Calculated properties

## Gd3TiBi5 [P63/mcm]
r2SCAN+rVV10 results
remark: the magnetic order is undecided
maximum local moment m_max: 7.13 Bohr magnetons
magnetization: 0.34 T
abs(P(EF)): 10 %
energy gain of the FM state over the most stable alternative spin configuration: -5 meV per magnetic atom

## NaAlTe2 [Fdd2]
HSE06 results
calculated Eg^dir: 3.02 eV
calculated band gap with SOC: 2.78 eV

## SrMg4P [Cmcm]
r2SCAN results
net magnetic moment μ: 0.00 μ_B/atom

## PtHfSe2S2 [R-3m]
r2SCAN+D4 results
calculated Eg^dir: 1.35 eV

## Ga2Al4O9 [P-3c1], temperature: 300, bands: hse06, carriers: holes, doping: 19
AMSET (r2SCAN's bands fitted to HSE06's, with spin-orbit coupling) results
thermoelectric power from AMSET for 10¹⁹ holes/cm³ at 300 K: 514 μV K⁻¹

## ZrSnF6 [Fm-3m]
r2SCAN results
crystal density: 3.13 g/cm³
energy relative to competing phases: 82 meV per atom
E_coh: 5.13 eV per atom
lab value: ZrSnF6 (phase not stated): density = 4.21 g/cm³ (298 K)

## CoBeAl [P4/nmm]
r2SCAN results
heat of formation: -0.24 eV per atom

## Sr3Ga2Si2 [Immm]
PBEsol results
phonon contribution to the resistivity at T = 300 K along the best-conducting axis: 27.21 μΩ cm
resistivity anisotropy ρ_max/ρ_min: 9.13
electron-phonon resistivity at 77 K in the Ziman approximation: 8.86 μΩ cm
phonon-limited temperature coefficient of resistivity α (300 K): 0.358 % per K
electron mean free time in the Drude model at 300 K: 14.7 fs
PBEsol plasma energy: 2.56 eV

## RbAuO2 [Cmcm]
r2SCANh results
calculated Eg^dir: 3.36 eV
crystal density: 6.08 g/cm³
lab value: density = 6.2 g/cm³ (KCuO2 type, X-ray diffraction)

## SrSn2GeSe4 [Cmmm]
r2SCAN+rVV10 results
net magnetic moment μ: 0.00 μ_B/atom

## GeSi3O8 [C2]
r2SCAN results
remark: without LO-TO splitting
highest phonon wavenumber at q = 0 (without LO–TO splitting): 1182 1/cm

## BaB2O4 [R3c]
r2SCAN results
εs: 7.6
lab value: static permittivity = 6.7 (β, in the basal plane, constant stress)

## Sr4AlGe3 [Pmm2]
r2SCAN results
transport spin polarisation Pt (negative for minority spin): 0.0 %

## Ni3CoO4 [R-3m]
a learned potential, Reuss's bound at 300 K, on a structure that the potential relaxed and DFT didn't results
Reuss-averaged bulk modulus BR at 300 K (ML potential): 200 GPa

## cation-ordered orthorhombic ZnTiN2
Boltzmann equation in r2SCAN results
r2SCAN BTE coherent share of κ_lat at 300 K: 1 %
r2SCAN BTE lattice thermal conductivity at 300 K, averaged over x, y and z: 24.80 W m⁻¹ K⁻¹
ratio of κL in the most conductive direction to that in the least conductive at 300 K (Boltzmann transport, r²SCAN): 1.02
minimum over directions of the r2SCAN lattice thermal conductivity (LTC) at 300 K: 24.70 W m⁻¹ K⁻¹
mean relative spectral width of the phonon modes at 300 K from Boltzmann transport theory at the r²SCAN level: 1.2 %

## 2H-MoTe2 [P63/mmc]
HSE06 results
calculated Eg^dir: 1.44 eV
lab value: smallest direct gap = 1.06 eV (roughly, as the A exciton's energy, at an unstated temperature, by spectroscopic ellipsometry, on exfoliated multilayer flakes)